Q: What does PBE+D3(BJ) give for Mo3TaS8 (P-6m2, #187)?
A: The density is 5.692 g/cm³, the average distance from each atom to its closest neighbor is 2.417 Å, the unit-cell parameter a is 3.189 Å, the unit-cell edge length c is 24.02 Å and the mean distance d_avg of the 6 nearest atoms from the Ta site is 2.444 Å.

Task: estimate the PBEsol result for scheelite HfGeO4.
Answer: density 8.550 g/cm³, average distance from each atom to its closest neighbor 1.836 Å, unit-cell parameter a 4.843 Å, unit-cell edge length c 10.44 Å and mean distance d_avg of the 4 nearest atoms from the Ge site 1.780 Å
Experiment gives it a = 4.862, c = 10.497 Å.

Task: estimate the PBEsol result for Ti4Ir7Ge6 (Im-3m).
Answer: density 12.88 g/cm³, average distance from each atom to its closest neighbor 2.567 Å, unit-cell parameter a 7.982 Å and mean first-shell distance ⟨R⟩ for the Ir site 2.501 Å

Q: What does PBE give for K2TaBiO6 (P4/mmm, #123)?
A: The density is 6.595 g/cm³, the average distance from each atom to its closest neighbor is 2.204 Å, the unit-cell parameter a is 4.135 Å, the unit-cell edge length c is 8.306 Å and the mean distance d_avg of the 6 nearest atoms from the Bi site is 2.107 Å.

Q: What does PBEsol give for CuPt-ordered Ga0.5In0.5Sb?
A: The density is 5.660 g/cm³, the average distance from each atom to its closest neighbor is 2.690 Å, the unit-cell parameter a is 4.458 Å, the unit-cell edge length c is 21.89 Å and the mean distance d_avg of the 4 nearest atoms from the In site is 2.780 Å.

Q: What does PBEsol give for Sr2TiHfO6 (P4/mmm)?
A: The density is 6.417 g/cm³, the average distance from each atom to its closest neighbor is 2.129 Å, the unit-cell parameter a is 4.020 Å, the unit-cell edge length c is 7.968 Å and the mean distance d_avg of the 6 nearest atoms from the Hf site is 2.032 Å.

Q: What does PBE give for YCuAs2 (P4/nmm)?
A: The density is 6.636 g/cm³, the average distance from each atom to its closest neighbor is 2.685 Å, the unit-cell parameter a is 3.910 Å, the unit-cell edge length c is 9.895 Å and the mean distance d_avg of the 12 nearest atoms from the Y site is 3.085 Å.
In the lab, it shows a = 3.888, c = 9.881 Å (293 K, diffraction).

Task: estimate the PBEsol result for cubic SrF2 ((110)-plane biaxial strain: -1.6%).
Answer: density 4.429 g/cm³, average distance from each atom to its closest neighbor 2.467 Å, shortest F–neighbor distance in the first coordination shell 2.467 Å, maximum distance from F to its first-shell neighbors 2.498 Å and εzz (z normal to the (110) plane) 1.402 %
In experiments on unstrained SrF2 (fluorite, Fm-3m), the density is 4.277 g/cm³ (298 K, X-ray).

Task: estimate the PBEsol result for MnFePd6 (Fm-3m, #225).
Answer: density 10.96 g/cm³, average distance from each atom to its closest neighbor 2.717 Å, unit-cell parameter a 7.686 Å and mean distance d_avg of the 12 nearest atoms from the Pd site 2.717 Å

Q: What does PBE+D3(BJ) give for Sn3PtTe8 (C2/m, #12)?
A: The density is 7.635 g/cm³, the average distance from each atom to its closest neighbor is 2.898 Å, the unit-cell parameter a is 23.25 Å, the lattice parameter b is 4.215 Å, the unit-cell edge length c is 7.320 Å and the lattice angle β of the conventional cell is 107.6 °.

Task: estimate the PBE result for Be3TlPBi2 (P-6m2).
Answer: density 7.175 g/cm³, average distance from each atom to its closest neighbor 2.474 Å, unit-cell parameter a 3.702 Å, unit-cell edge length c 13.27 Å and mean distance d_avg of the 12 nearest atoms from the Tl site 3.709 Å

Q: What does PBEsol give for D022 TaAl3 (I4/mmm, #139)?
A: The density is 6.950 g/cm³, the average distance from each atom to its closest neighbor is 2.712 Å, the unit-cell parameter a is 3.835 Å, the unit-cell edge length c is 8.510 Å and the mean distance d_avg of the 12 nearest atoms from the Ta site is 2.813 Å.
Experimentally, TaAl3 (I4/mmm) has a density of 7.02 g/cm³ (given as specific gravity) and a = 3.84 Å (tI8).